Calculated properties

Task: estimate the DFT-PBE result for Sn3Si5C4 (P3m1).
Answer: E_form 0.59 eV atom⁻¹

Task: estimate the DFT-PBEsol result for ZrTi7Si8 (Amm2) (-0.8% biaxial strain in the (100) plane).
Answer: DOS within ~0.4 eV of E_F 0.585 states/eV per atom, strain energy 1.145 meV atom⁻¹ and average in-plane stress (tensile positive) -1.563 GPa

Task: estimate the r2SCAN+D3(BJ) result for orthorhombic HgO (under +1.5% shear between [001] and [100]).
Answer: m_h* (harmonic average over directions) 1.258 m_e, strain energy 0.141 meV atom⁻¹ and shear stress 0.179 GPa

Task: estimate the PBE+U result for Cr₂MnO₅ (Cmcm, orthorhombic).
Answer: maximum local spin moment 3.540 μB

Q: What does DFT-r2SCAN give for ZrSiC₂ (R3m, rhombohedral) (uniaxial strain ε = +2.25% along [0001])?
A: The mean lateral strain ε_lat is -0.531 %.

Q: What does PBE+D3(BJ) give for SnHfP₂I₂ (Pm, monoclinic) (biaxially strained by -1% in the (100) plane)?
A: The longest P bond length in the first coordination shell is 2.624 Å and the relative change in the (100) interplanar spacing is 0.810 %.

Q: What does DFT-PBEsol give for ordered Ga₀.₂Al₀.₈P₀.₄Sb₀.₆ (R3m, rhombohedral) (biaxially strained by -2.25% in the (10-10) plane)?
A: The strain energy is 10.49 meV atom⁻¹ and the average in-plane stress (tensile positive) is -2.883 GPa.

Task: estimate the DFT (LDA) result for ordered Cs₀.₅K₀.₅HF₂ (I422, tetragonal) (biaxially strained by +0.8% in the (001) plane).
Answer: calculated band-gap energy 6.21 eV

Q: What does DFT-PBE give for ordered InP₀.₇₅Sb₀.₂₅ (Amm2, orthorhombic) (uniaxial strain ε = -1.2% along [010])?
A: The lattice parameter a is 4.329 Å, the lattice parameter b is 8.577 Å, the unit-cell parameter c is 12.35 Å, the theoretical density is 4.881 g cm⁻³, the ⟨d_NN⟩ is 2.611 Å and the shortest center-to-vertex distance in the P coordination polyhedron is 2.561 Å.

Q: What does SevenNet-l3i5 (machine-learned potential) give for ordered In₀.₂Ga₀.₈As (I-4m2, tetragonal) (biaxially strained by -1% in the (110) plane)?
A: The strain energy is 1.332 meV atom⁻¹ and the average in-plane stress (tensile positive) is -0.860 GPa.

Q: What does DFT-PBEsol give for Co₃RuSi₈ (Cmmm, orthorhombic) (P = 5 GPa)?
A: The V/N is 12.8 A^3/atom.

Q: What does DFT-PBE give for CdZnS2 (P3m1) (+1.5% uniaxial strain along [1-100])?
A: The lattice parameter a is 4.047 Å, the unit-cell parameter c is 6.610 Å, the theoretical density is 4.330 g cm⁻³, the ⟨d_NN⟩ is 2.413 Å, the shortest center-to-vertex distance in the S coordination polyhedron is 2.352 Å and the longest S bond length in the first coordination shell is 2.560 Å.

Q: What does PET-MAD-S 1.6 (machine-learned potential) give for Sn₂NiAg₅ (Pmm2, orthorhombic) (P = 12 GPa)?
A: The V/N is 16.0 A^3/atom.

When unstrained BN (F-43m) is measured, the volume is 5.91 Å³/atom (diffraction).
Task: estimate the DFT-PBEsol result for wurtzite BN (uniaxial strain ε = +1% along [11-20]).
Answer: V/N 5.9 A^3/atom

Q: What does PBE+D3(BJ) give for ZnGeN2 (P-6m2)?
A: The DOS within ~0.2 eV of E_F is 0.370 states/eV per atom, the avg. Fermi velocity v_F is 3.298 10⁵ m/s, the C11 is 236.4 GPa, the C12 is 268.2 GPa, the C13 is -6.25 GPa and the C33 is 85.98 GPa.

Q: What does DFT-r2SCAN give for BiAg₄ (Ccce, orthorhombic) (P = 1 GPa)?
A: The longest Ag bond length in the first coordination shell is 2.947 Å and the dilatation ΔV/V is -1.272 %.